crystal, symmetry, system, measured, theory, remark, volume per atom [Å3/atom]
Ge, P43212, +0.5% biaxial strain in the (001) plane, unstrained Ge (P43212): volume 20.45 Å³/atom (diffraction), PBEsol, -, 21
ordered ScSi0.25Ge0.75, #2, P-1 order with 50% unlike pairs, -, PET-OMAD-S (machine-learned potential), -, 18
In3Y3Zn2, #189, -, -, HISS, doubtful: it relaxed to a cell whose proportions differ from the given one's by over 8%, 24
BiGeNaTe3, #156, -, -, PBEsol, -, 30
Co3Fe2Mn2, #8, -, -, r²SCAN, doubtful, 12
Ag3HfPt2Sc2, #38, at 5 GPa, -, HSE06, -, 18
C14H8N2, #4, -, "volume 10.79 Å³/atom (173 K, diffraction)", rVV10, doubtful: two programs disagree under rVV10, 10
Ag3NbPdPt, #1, -, -, SevenNet-0 (machine-learned potential), -, 17
Sb3Al5PAs7, Pm, -, -, PBEsol, -, 25
Ca2Cu3Zn, #166, -, -, SevenNet-0 (machine-learned potential), -, 18
In2TeSe, P-6m2, -, -, r²SCAN+D3(BJ), -, 33
Cd4Ga6O12S, #217, -, -, r²SCAN, -, 16
Mn3S2Te, #186, -, -, PBEsol, -, 24
OsV2, #164, -, -, OFR2, -, 13
MgO2Sn, #74, -, -, rVV10, -, 18
Ca3CoMn2Ru3Sb6, #22, -, -, PBEsol, doubtful, 21
elpasolite cesium silver bismuth chloride, -, -1.5% biaxial strain in the (001) plane, "unstrained Cs2AgBiCl6 (Fm-3m): volume 31.43 Å³/atom (293 K, diffraction)", r²SCAN, -, 31
C6H8O2, #15, at 2 GPa, "C6H8O2 (C2/c) at ambient pressure: volume 9.31 Å³/atom (150 K, diffraction)", rVV10, -, 8
ordered LuTa0.5Nb0.5O4, #2, -, -, MACE-MPA-0 (machine-learned potential), -, 12
Al3B2P5, #160, -, -, PET-OMat-S (machine-learned potential), -, 17
ordered Sr2Mg0.5Zn0.5Sb2, #8, +1.5% biaxial strain in the (001) plane, -, PBEsol, -, 32
ScPdGa, Pnma, -, -, PBEsol, -, 17
Ni5Pd5Ta2, #47, -2% uniaxial strain along [010], -, BEEF-vdW, -, 14
C3H9ISn, P21/m, at 4.5 GPa, -, LDA, -, 9